First-principles data

MACE-MPA-0 (machine-learned potential) gives hexagonal Hf3 N3 P5 Sn3 (space group P-6, #174) a volume of 24.2 Å3/atom.
GGA-PBEsol predicts that tetragonal ordered Nb0.5Ta0.5C (space group P4/mmm, #123) has a K0 of 334 GPa.
r²SCAN gives epsilon-iron monosilicide (+1% (111) biaxial strain) an energy difference ΔE with respect to the unstrained lattice of 3.432 meV/atom and a mean in-plane stress (negative in compression) of 5.193 GPa.
GGA-PBEsol predicts that tetragonal Ga1 Ni1 Ru1 Ti1 (space group P4mm, #99) has a density of states within about 0.2 eV of the Fermi energy of 0.387 states/eV per atom.
GGA-PBE predicts that rhombohedral F6 Ir1 Li1 (space group R-3, #148) has a ρ of 4.742 g cm⁻³, a ⟨dNN⟩ of 1.932 Å, a unit-cell parameter a of 5.263 Å, a unit-cell edge length c of 13.71 Å and an avg. NN distance at the Ir site (6 neighbors) of 1.915 Å. As measured, it has a = 5.061, c = 13.626 Å (299 K, synchrotron powder XRD).
GGA-PBEsol predicts that ZrO2 (space group P42/nmc) has an ε(0) of 50.0. As measured, it has a static permittivity of 26 (tetragonal, ceramic, 298 K, at 100 kHz).
GGA-PBEsol gives tetragonal barium titanate (+3% (100) biaxial strain) a volume of 13.3 Å3/atom. When unstrained BaTiO3 (P4mm) is measured, the volume is 12.86 Å³/atom (diffraction).
GGA-PBEsol predicts that PbCdSe2 (space group P3m1) (at 2 GPa) has a calculated lowest direct band-gap energy E_dir of 1.505 eV.